BLYP run on C2SiTi3 MAX phase finished: compressional wave velocity vp = 8.72 km s⁻¹, transverse sound velocity = 5.32 km s⁻¹, Debye characteristic temperature = 753 K; vs experiment: longitudinal speed of sound = 9100 m/s, or 9.1 km/s (312 MAX phase), transverse speed of sound = 5.61 km/s (polycrystal), Debye temperature = 813 K (312 MAX phase, from elastic constants)
PBE+D3 run on orthorhombic ZnSb (Pbca) finished: compressional wave velocity vp = 3.85 km s⁻¹, transverse sound velocity = 2.17 km s⁻¹, Debye characteristic temperature = 248 K; vs experiment: longitudinal speed of sound = 3.912 km/s (300 K, Hill average of the ultrasonic elastic constants of Balazyuk et al.), transverse speed of sound = 2.245 km/s (300 K, Hill average of the ultrasonic elastic constants of Balazyuk et al.), Debye temperature = 225 K (orthorhombic, 80 K)